PBEsol run on Ta₃SbSe₁₀ (space group No. 99) finished: atomic volume = 43 Å^3/atom
MACE-MPA-0 (machine-learned potential) run on InAl₄As₄Sb (space group No. 44), uniaxial strain ∥ [100]: +2.4% finished: atomic volume = 26 Å^3/atom
PET-MAD-S 1.6 (machine-learned potential) run on CoGe₂ (space group No. 64) finished: atomic volume = 14 Å^3/atom
PET-OMat-S+D3(BJ) (machine-learned potential) run on SnO (space group Cmc21), at 1 GPa finished: atomic volume = 16 Å^3/atom [experimental value: SnO (Cmc21) at ambient pressure: volume 19.88 Å³/atom (diffraction)]